With DFT (PBEsol), we obtain for AlB3N2P2 (R3m) (at 3 GPa) a ΔV/V of -1.460 %.
With DFT (PBEsol), we obtain for a sheet of Ga3Se2S a calculated minimum direct energy gap of 2.031 eV.
In experiments on MnZn (Pm-3m), the volume is 14.47 Å³/atom (diffraction). With DFT (PBE), we obtain for B2 MnZn (Pm-3m) an atomic volume of 13.8 Å^3/atom.
Calculations on CsCl-type YZn with PET-MAD-S 1.6 (machine-learned potential) (remark: without LO-TO splitting) yield a highest optical phonon frequency at Γ of 143 cm^-1.
With DFT (PBE), we obtain for Sr3Cr2Ge2 (Pbcm) a highest spin moment of any atom of 3.640 μB.
With Tersoff (force field), we obtain for Si3C (R3m) (at p = 20 GPa) (remark: doubtful: it relaxed to a cell whose proportions differ from the given one's by over 8%) an atomic volume of 12.6 Å^3/atom.
With CHGNet 0.3.0 (machine-learned potential), we obtain for Zr2GeSiO8 (I-4) (-2% biaxial strain in the (001) plane) an E(ε) − E(0) of 9.067 meV per atom and a mean biaxial stress (tension positive) of -7.150 GPa.
In experiments on LaS (Fm-3m), the bulk modulus is 89 GPa. Calculations on rock-salt lanthanum monosulphide (Fm-3m) with DFT-LDA yield a bulk elastic modulus of 97 GPa.
With PBE+D3(BJ), we obtain for Sn2Ge2SSe7 (Cm) (+1% strain applied along the [001] axis) a cell length a of 24.50 Å, a unit cell dimension b of 3.693 Å, a lattice parameter c of 6.478 Å, a mass density of 5.664 g/cm³, an average nearest-neighbor distance ⟨d_NN⟩ of 2.590 Å and a shortest Sn nearest-neighbour distance of 2.602 Å.
Calculations on indium orthovanadate (InVO4) (Cmcm) with rSCAN (remark: doubtful: it includes the strain energy of another functional's geometry) yield a formation energy from the elements of -2.28 eV per atom.
Calculations on H2TaNbO6 (R-3) with DFT (PBE) yield an atomic volume of 9.1 Å^3/atom.
Measurements on Si (Fd-3m) find a volume of 20.02 Å³/atom (diffraction). Calculations on lonsdaleite elemental silicon with DFT-LDA yield an atomic volume of 19.7 Å^3/atom.
With DFT (PBEsol), we obtain for LiGaW2O8 (P2/c) a cell length a of 9.306 Å, a unit cell dimension b of 5.657 Å, a lattice parameter c of 4.891 Å, a mass density of 7.382 g/cm³, an average nearest-neighbor distance ⟨d_NN⟩ of 1.860 Å and a conventional unit cell angle β of 90.41 °.
Calculations on Ba2NbSnO6 (P4/mmm) with DFT (PBEsol) yield a cell length a of 4.148 Å, a lattice parameter c of 8.319 Å, a mass density of 6.754 g/cm³, an average nearest-neighbor distance ⟨d_NN⟩ of 2.212 Å and a shortest O nearest-neighbour distance of 1.959 Å.
Calculations on otavite (cadmium(II) carbonate) (biaxial ε_∥ = -1.5%, (10-10) plane) with r2SCAN meta-GGA yield an average electron effective mass of 0.57 m_0.
With DFT (PBE), we obtain for HfNb3C2N2 (P-6m2) (remark: without LO-TO splitting) a highest optical phonon frequency at Γ of 697 cm^-1.
Calculations on a sheet of Bi2InSbTe6 with DFT (PBEsol) yield a cell length a of 4.286 Å, a unit cell dimension b of 7.428 Å, an average nearest-neighbor distance ⟨d_NN⟩ of 2.988 Å and a height difference Δz between the highest and lowest atoms of 7.362 Å.
Calculations on TaW (Cmmm) (-4.5% strain applied along the [010] axis) with r2SCAN meta-GGA yield an atomic volume of 16.7 Å^3/atom.
Calculations on ZrWC2 (P-6m2) with revPBE yield a N(E) within ~0.2 eV of E_F of 0.633 states/eV per atom and a mean carrier speed at the Fermi energy of 3.060 10⁵ m/s.
Calculations on CdZnSn2O6 (R3) (+3.6% shear strain between [0001] and [11-20]) with DFT-LDA yield an average electron effective mass of 0.14 m_0.
Calculations on GaAlAs2 (P3m1) (+4.5% (0001) biaxial strain, out-of-plane dimension fixed) with GFN1-xTB (tight binding) yield an E(ε) − E(0) of 36.05 meV per atom and a mean biaxial stress (tension positive) of 5.024 GPa.
Calculations on Al2InGaO6 (P-6m2) with DFT (PBE) yield a calculated minimum direct energy gap of 1.955 eV.
Calculations on distrontium nitride (Sr2N) (R-3m) with LAK yield a formation energy from the elements of -0.64 eV per atom.
With PBE0@PBE, we obtain for InGaSSe (P3m1) (biaxial ε_∥ = -1.2%, (0001) plane) a calculated minimum direct energy gap of 2.209 eV.